At the HSE06 level, scheelite-type CaZnF4 shows a calculated VBM–CBM gap of 7.75 eV.

At the HSE06 level, BaZn2P2 (P-3m1) shows a calculated VBM–CBM gap of 1.17 eV.

At the DD-r2SCANH with spin-orbit coupling level, Lu2CI2 (R-3m) shows a calculated VBM–CBM gap of 1.02 eV.

According to r2SCAN+rVV10, Rb2PdSb2 (Cmcm) (no spin) has a calculated VBM–CBM gap of 0.95 eV.

At the HSE06 level, AgAlS2 (R-3m) shows a calculated VBM–CBM gap of 1.92 eV. When AgAlS2 (I-42d) is measured, the band gap is 3.13 eV (single crystal, room-temperature gap).

At the HSE06 level, cubic double perovskite Pb2CdWO6 shows a calculated VBM–CBM gap of 3.60 eV.

According to HSE06, Y2BiO3Br3 (P2_1/m) has a calculated VBM–CBM gap of 4.81 eV.

At the r2SCAN+rVV10 level, CsVCl2F (C2/m) shows a calculated VBM–CBM gap of 2.40 eV.

At the HSE06 level, BaPt(CN)4 (Immm) shows a calculated VBM–CBM gap of 4.63 eV.

At the HSE06 level, Cs3VSe4 (I-43m) shows a calculated VBM–CBM gap of 2.33 eV.

According to PBE, CeCrTaO6 (Cm) has a calculated VBM–CBM gap of 0.13 eV.

According to HSE06, K3TiS4 (Pmm2) has a calculated VBM–CBM gap of 1.77 eV.

According to r2SCANh, PbBiO2Br (Cmcm) has a calculated VBM–CBM gap of 3.00 eV. In the lab, PbBiO2Br (alloy, I4/mmm) shows a band gap of 2.47 eV (optical absorption edge).

According to r2SCAN, NaMnCl4 (Fdd2) has a calculated VBM–CBM gap of 1.60 eV.

According to r2SCAN, KAsO2 (Ibam) has a calculated VBM–CBM gap of 4.00 eV.

At the HSE06 level, Be2SiO4 (I-42d) shows a calculated VBM–CBM gap of 8.09 eV. In the lab, Be2SiO4 (R-3) shows a band gap of 8.5 eV (single crystal, 300 K, estimate from VUV reflection and luminescence excitation spectra).

According to r2SCAN+rVV10, SrThF6 (P4_2/m) (no spin) has a calculated VBM–CBM gap of 7.52 eV.

At the HSE06 level, LiBaSb (P6_3/mmc) shows a calculated VBM–CBM gap of 1.28 eV.

At the r2SCAN+U level, FeSbO4 (P-42_1m) shows a calculated VBM–CBM gap of 2.39 eV.

At the DD-r2SCANH level, NaCaSiO3(OH) (P2_1) shows a calculated VBM–CBM gap of 8.53 eV.

At the HSE06 level, CaCO3 (R3m) shows a calculated VBM–CBM gap of 6.14 eV.

According to r2SCAN, B2 TaRu has a calculated VBM–CBM gap of 0.00 eV.

At the an optimally tuned hybrid with spin-orbit coupling level, SnP7 (R-3) shows a calculated VBM–CBM gap of 2.43 eV.

At the r2SCAN+rVV10 level, AuTaN2 (R-3m) shows a calculated VBM–CBM gap of 0.38 eV.

According to HSE06, LiAgCdO2 (C2/m) has a calculated VBM–CBM gap of 1.91 eV.

At the HSE06 level, BaPdF4 (I4/mcm) shows a calculated VBM–CBM gap of 3.81 eV.

According to r2SCAN, 4H-BaGeO3 (P6_3/mmc) has a calculated VBM–CBM gap of 2.16 eV.

According to r2SCAN, Co9P (C2/m) has a calculated VBM–CBM gap of 0.00 eV.

According to r2SCAN+rVV10, Tl3OI (Pnma) has a calculated VBM–CBM gap of 0.49 eV.

At the HSE06 level, LiLuO2 (P3m1) shows a calculated VBM–CBM gap of 5.88 eV.

According to DD-r2SCANH with spin-orbit coupling, KWSbO6 (Ima2) has a calculated VBM–CBM gap of 5.75 eV.

At the HSE06 level, beta-Dy2B4O9 (remark: 4f levels left out) shows a calculated VBM–CBM gap of 7.51 eV.